Simulation summary

[rigid-ion Morse (force field)] zinc monoxide (P3m1, No. 156), +3.6% biaxial strain in the (0001) plane: energy relative to the unstrained cell = 18.93 meV/atom, mean in-plane stress, positive in tension = 6.859 GPa
[DFT (LDA)] C2H4N2S2 (P2_1/c, No. 14): electron effective mass = 1.15 electron masses
[DFT (LDA)] scandium monophosphide (P6_3/mmc, No. 194) (remark: doubtful: it includes the strain energy of another functional's geometry): formation energy = -1.44 eV per atom; vs measured: ScP (Fm-3m): formation enthalpy = -1.78 eV/atom (298 K, Knudsen effusion at 1767-2209 K)
[DFT (r2SCAN)] ZrTi2C3 (Immm), +2.4% shear strain between [100] and [001]: mean distance to the nearest neighbour = 2.174 Å, shortest distance from Ti to its first shell of neighbours = 2.148 Å, longest distance from Ti to its first shell of neighbours = 2.266 Å
[DFT-PBEsol] NiZnAs (nickel zinc arsenide) (F-43m, No. 216): volume = 14.7 Å³ per atom
[DFT (r2SCAN)] intermetallic Ti2Mg5 (R-3m, No. 166), on the lattice of Ti2Al5: density of states within about 0.2 eV of the Fermi level = 0.489 states/eV per atom
[SevenNet-l3i5 (machine-learned potential)] L12-ordered AgCu3: volume = 13.4 Å³ per atom
[DFT (r2SCAN)] NbSnTe4 (niobium tin telluride), nanosheet: density of states within about 0.2 eV of the Fermi level = 0.555 states/eV per atom
[DFT (r2SCAN)] Rb2Sc2Bi2Te (rubidium scandium bismuth telluride) (I4/mmm, No. 139), on the lattice of Rb2Sc2Bi2Se: density of states within about 0.2 eV of the Fermi level = 0.196 states/eV per atom
[evGW0@r2SCAN] Hf2Sn2S7Se (P3m1, No. 156): calculated smallest direct gap = 2.289 eV
[B1WC] HfTiSnS6 (hafnium titanium tin sulfide) (R-3, No. 148): calculated smallest direct gap = 1.669 eV
[hybrid DFT (HSE06)] Cd3MgS2Te2 (Pmm2, No. 25): calculated band gap = 1.77 eV
[HSE06+D3] SnGeSSe3 (P3m1, No. 156), +2.4% biaxial strain in the (0001) plane: calculated band gap = 0.74 eV
[N12-SX] C13H6Cl2N3O2 (P21/c): calculated band gap = 1.14 eV
[PET-MAD-S 1.6 (machine-learned potential)] intermetallic AuCu2Ag (I-4m2, No. 119): shear modulus (Hill average) = 29.78 GPa, Young's modulus (Hill average) = 82.63 GPa, elastic constant C11 = 134.7 GPa, elastic constant C12 = 120.4 GPa, elastic constant C13 = 107.3 GPa, elastic constant C33 = 162.1 GPa
[DFT (r2SCAN)] intermetallic W3Mo3Pt2 (P-4m2, No. 115): volume = 15.5 Å³ per atom
[SG4] D0a NbNi3, -3% uniaxial strain along [100], other dimensions held: density of states within about 0.2 eV of the Fermi level = 0.631 states/eV per atom, energy relative to the unstrained cell = 15.01 meV/atom, uniaxial stress, positive in tension = -13.14 GPa
[hybrid DFT (HSE06)] Na3BrI2 (Imm2, No. 44): electron effective mass = 0.37 electron masses
[DFT-PBEsol] SrHfP2O8 (P-3): lowest optical phonon at the zone centre (negative if imaginary) = -46.91 cm⁻¹, onset of strong absorption (10 per μm) = 5.360 eV, reflectance at 589 nm = 8.485 %, refractive index at 589 nm = 1.822, extinction coefficient at 589 nm = 0.000, refractive index at 193 nm = 1.817
[DFT (r2SCAN)] Ni3Ga (I4/mmm): mean Fermi velocity = 1.806 10⁵ m/s
[DFT-PBEsol] intermetallic Fe2Pt (P-3m1, No. 164), at 20 GPa: lattice constant a = 4.066 Å, lattice constant c = 5.003 Å, density = 14.22 g/cm³, mean distance to the nearest neighbour = 2.454 Å
[DFT-PBEsol] UPd2Ge2 (uranium palladium germanide) (I4/mmm, No. 139): density = 11.33 g/cm³, mean distance to the nearest neighbour = 2.575 Å, lattice constant a = 4.082 Å, lattice constant c = 10.49 Å, mean distance from the Ge site to its 5 nearest neighbours = 2.471 Å; vs measured: a = 4.2, c = 10.23 Å (ThCr2Si2 type)
[DFT (r2SCAN)] Ta2W3N5 (Amm2), +2% biaxial strain in the (001) plane: density of states within about 0.2 eV of the Fermi level = 0.417 states/eV per atom, energy relative to the unstrained cell = 19.76 meV/atom, mean in-plane stress, positive in tension = 14.59 GPa
[DFT-PBEsol] tantalum monophosphide (Cmcm, No. 63), -1% biaxial strain in the (001) plane: density of states within about 0.2 eV of the Fermi level = 0.428 states/eV per atom, mean Fermi velocity = 4.603 10⁵ m/s, energy relative to the unstrained cell = 4.522 meV/atom, mean in-plane stress, positive in tension = -5.095 GPa